Task: estimate the r²SCAN+rVV10 result for NaTlF4 in P4/mmm.
Answer: volume per atom 12.7 Å³ per atom

Q: What does r2SCAN give for cubic Ti6Ga2O in Fm-3m?
A: The volume per atom is 14.7 Å³ per atom.

Task: estimate the r2SCAN result for monoclinic LiTi16Ta5C14O9 in Cm.
Answer: volume per atom 10.8 Å³ per atom

Task: estimate the r2SCAN result for VP2O7 in P212121.
Answer: volume per atom 13.0 Å³ per atom
In the lab, VP2O7 (P21) shows a volume of 12.38 Å³/atom (diffraction).

Q: What does r2SCAN give for hexagonal CsHf12B27 in P6/mmm?
A: The volume per atom is 10.7 Å³ per atom.

Task: estimate the r²SCAN+rVV10 result for tetragonal Ba3AlO4F in I4/mcm.
Answer: volume per atom 16.5 Å³ per atom

Q: What does r2SCAN give for tetragonal Hf5Au10Zn3In2 in I4/mmm?
A: The volume per atom is 18.1 Å³ per atom.

Task: estimate the r2SCAN result for hexagonal Pd3Pt3SnSi2 in P-6.
Answer: volume per atom 15.4 Å³ per atom

Task: estimate the r2SCAN result for VMoC in Pnma.
Answer: volume per atom 11.6 Å³ per atom

Task: estimate the HSE06 result for monoclinic MgZn8GeF20 in Cm.
Answer: volume per atom 12.1 Å³ per atom

Q: What does r²SCAN+D4 give for Bi2HgO4 in P21/c?
A: The volume per atom is 17.9 Å³ per atom.

Task: estimate the r2SCAN result for NaNiGa2Ge in I4mm.
Answer: volume per atom 17.5 Å³ per atom

Task: estimate the r²SCAN0 result for rhombohedral Sr7BePt8F48 in R-3.
Answer: volume per atom 15.1 Å³ per atom

Task: estimate the r²SCAN+U result for orthorhombic Pb4BiFeTi4O15 in Cmm2.
Answer: volume per atom 13.4 Å³ per atom

Task: estimate the r²SCAN+rVV10 result for rhombohedral Sc2PdSb2 in R3m.
Answer: volume per atom 23.0 Å³ per atom

Task: estimate the r²SCAN+rVV10 result for monoclinic silver (Ag) in Cm.
Answer: volume per atom 17.4 Å³ per atom
In experiments on Ag (Fm-3m), the volume is 17.05 Å³/atom (293 K, diffraction).

Q: What does r2SCAN give for monoclinic ordered Ca2Sn0.5Ge0.5 in P2_1/m?
A: The volume per atom is 29.9 Å³ per atom.

Q: What does r2SCAN give for orthorhombic TiSi2P2SeS in Pnma?
A: The volume per atom is 21.9 Å³ per atom.

Task: estimate the r²SCAN+rVV10 result for trigonal Na2Ba4C12H7 in P3m1.
Answer: volume per atom 14.6 Å³ per atom

Q: What does r2SCAN give for orthorhombic Ti2B3 in Cmcm?
A: The volume per atom is 9.3 Å³ per atom.

Task: estimate the r2SCAN result for rhombohedral Sc6MoO12 in R-3.
Answer: volume per atom 11.3 Å³ per atom

Q: What does r2SCAN give for Hf5InSb3 in P63/mcm?
A: The volume per atom is 21.3 Å³ per atom.

Q: What does PBEsol give for orthorhombic BaSrGeO4 in P2_12_12_1?
A: The volume per atom is 15.4 Å³ per atom.

Task: estimate the r2SCAN result for tetragonal ordered Ba0.5Sr0.5Zr0.5Ti0.5N2 in P4mm.
Answer: volume per atom 16.4 Å³ per atom